GFN1-xTB (tight binding) run on Al4GaInP6 (Cm, No. 8) finished: average volume per atom = 22.3 Å3/atom
MACE-MPA-0 (machine-learned potential) run on α-Ti3O5 finished: average volume per atom = 11.7 Å3/atom; vs lab value: volume 10.77 Å³/atom (diffraction)
PET-OMat-S (machine-learned potential) run on Cr3S4 (C2/m, No. 12) (remark: not the ground state) finished: average volume per atom = 16.5 Å3/atom; vs lab value: volume 15.71 Å³/atom (diffraction)
PET-OMAD-S (machine-learned potential) run on Cs2YAsSe (P-6m2) finished: average volume per atom = 43.4 Å3/atom
PBEsol run on AgCa2Ge (Amm2, No. 38) finished: average volume per atom = 24.8 Å3/atom
MACE-MPA-0 (machine-learned potential) run on TiPbCa2O6 (I4/m, No. 87) finished: average volume per atom = 13.0 Å3/atom
PBE run on RhCo2Ni (Pmm2) finished: average volume per atom = 11.9 Å3/atom
PET-OMat-S (machine-learned potential) run on CuPt-ordered InGaAs2 (R3m) finished: average volume per atom = 26.8 Å3/atom
revPBE run on InAlSc2N4 (Cmmm, No. 65) finished: average volume per atom = 11.3 Å3/atom
PBE run on face-centered cubic Rh finished: average volume per atom = 14.2 Å3/atom; vs lab value: volume 13.75 Å³/atom (diffraction)
SevenNet-l3i5 (machine-learned potential) run on Al3CuNiCo (Amm2, No. 38) finished: average volume per atom = 12.3 Å3/atom
r2SCAN run on corundum-type Ti2O3 (R-3c, No. 167) finished: average volume per atom = 10.3 Å3/atom; vs lab value: volume 10.53 Å³/atom (diffraction)
PBEsol run on ordered Hf0.5Ti0.5O2 (I41md, No. 109) finished: average volume per atom = 11.3 Å3/atom
PBEsol run on ordered Ge0.75Sn0.25 (Cm, No. 8) finished: average volume per atom = 25.7 Å3/atom
r²SCAN+D3(BJ)-ATM run on ZrPI (P3m1) finished: average volume per atom = 28.1 Å3/atom
PET-OMAD-S (machine-learned potential) run on Zn5CdTe3Se3 (Cm, No. 8) finished: average volume per atom = 26.1 Å3/atom
PBEsol run on C7Si (P3m1, No. 156) finished: average volume per atom = 6.8 Å3/atom
LDA run on normal spinel In2MgS4 finished: average volume per atom = 22.0 Å3/atom; vs lab value: volume 21.80 Å³/atom (diffraction)
GFN1-xTB (tight binding) run on ordered Al0.75Ga0.25As (Pm-3m, No. 221) finished: average volume per atom = 17.2 Å3/atom
LDA run on MnS (Fm-3m, No. 225) finished: average volume per atom = 13.8 Å3/atom; vs lab value: MnS (F-43m): volume 21.95 Å³/atom (diffraction)
PBEsol run on NiPtK4 (R-3m, No. 166) finished: average volume per atom = 35.1 Å3/atom
MACE-MPA-0 (machine-learned potential) run on Sb3Al2GaP2As4 (Cm, No. 8) finished: average volume per atom = 24.6 Å3/atom
MACE-MPA-0 (machine-learned potential) run on Tl3AsSe3 (R3m, No. 160) finished: average volume per atom = 31.7 Å3/atom; vs lab value: volume 28.50 Å³/atom (diffraction)
r2SCAN run on AlCoAg (I4mm, No. 107) finished: average volume per atom = 13.6 Å3/atom
PBE+D3(BJ) run on WMoS4 (Pmma) finished: average volume per atom = 17.3 Å3/atom
r2SCAN run on TiAg2BaS4 (I222, No. 23) finished: average volume per atom = 24.2 Å3/atom
PET-OMat-S (machine-learned potential) run on PbSi3C4 (P3m1, No. 156) finished: average volume per atom = 12.3 Å3/atom
SevenNet-l3i5 (machine-learned potential) run on L12 AuAg3 finished: average volume per atom = 18.0 Å3/atom
SevenNet-l3i5 (machine-learned potential) run on In3Ni2 (P-3m1, No. 164) finished: average volume per atom = 18.2 Å3/atom; vs lab value: volume 17.65 Å³/atom (diffraction)
PET-OMat-S+D3(BJ) (machine-learned potential) run on byströmite (MgSb2O6) finished: average volume per atom = 11.4 Å3/atom; vs lab value: volume 10.97 Å³/atom (diffraction)
PBEsol run on Fe3Ge2 (P-6m2) finished: average volume per atom = 13.0 Å3/atom
PET-MAD-S 1.6 (machine-learned potential) run on SnSi3Ge3C (Cm) finished: average volume per atom = 19.7 Å3/atom